First-principles data

## rock-salt YN in Fm-3m, (110) surface, 6.9 Å film
DFT (PBEsol) results
calculated lowest direct bandgap: 0.984 eV
lab value: bulk YN (Fm-3m): smallest direct gap 1.45 eV (powder, optical absorption edge)

## Al4GaAsSb4 in Cm, No. 8
PET-OMAD-S (machine-learned potential) results
bulk modulus B: 53 GPa

## ScInO3 in R32
SevenNet-l3i5+D3(BJ) (machine-learned potential) results
volume per atom: 12 Å3/atom

## SnGe in F-43m, No. 216
rev-vdW-DF2 results
remark: doubtful
N(E) within ~0.2 eV of EF: 0.069 states/eV per atom

## anatase HfO2(001) surface, thickness t = 5.2 Å
DFT (PBE) results
E_vac − E_VBM: 5.9 eV

## ZrSeTe in P3m1, No. 156, V(Te)⁰, 27-atom supercell, elemental reference states
vdW-DF results
remark: doubtful: it includes the strain energy of another functional's geometry
defect formation enthalpy ΔHf: 2.0 eV

## YAl4N5 in I4/m, No. 87
revTPSS results
direction-averaged hole mass mh (harmonic mean): 0.453 m_e

## GeSiO4(010) surface in Cc, No. 9, thickness t = 8.9 Å
HSE06@PBE results
calculated lowest direct bandgap: 3.229 eV

## Sc2InGaO6 in R3, No. 146, Ge(Ga), substitution level 1/4
DFT (PBEsol) results
energy of substitution: 2.2 eV

## TiPdGe in P31m, No. 157, V(Ge)⁰ (next to 6 Pd and 3 Ti), 27-atom supercell, elemental reference states
PBE+rVV10L results
remark: doubtful: it includes the strain energy of another functional's geometry
defect formation enthalpy ΔHf: 0.9 eV

## HgZnSeTe(11-20) surface in R3m, No. 160, thickness t = 6.5 Å
DFT (PBEsol) results
E_surf: 0.3 J m⁻²

## Zr2TiSnN4Cl4 in Fmm2, No. 42
PBE+D3(BJ) results
orientationally averaged electronic relative permittivity εr,∞: 6.149
polarization-averaged long-wavelength refractive index: 2.480

## Nb2InC MAX phase, In(i)⁰, simulation box of 32 atoms
r2SCAN meta-GGA results
N(E) within ~0.4 eV of EF: 0.424 states/eV per atom

## AlPO4(100) surface in I-4, No. 82, thickness t = 5.1 Å
DFT (PBEsol) results
CBM depth below vacuum: 3.0 eV

## SnSi5C6 in C2, No. 5, C(i)⁰, simulation box of 36 atoms
r2SCAN+rVV10 results
net μ_spin per cell: 2 μ_B
maximum site-projected spin moment: 0.425 μ_B

## AlIn2GaO6 in R3, No. 146
MACE-MPA-0+D3(BJ) (machine-learned potential) results
bulk modulus B: 174 GPa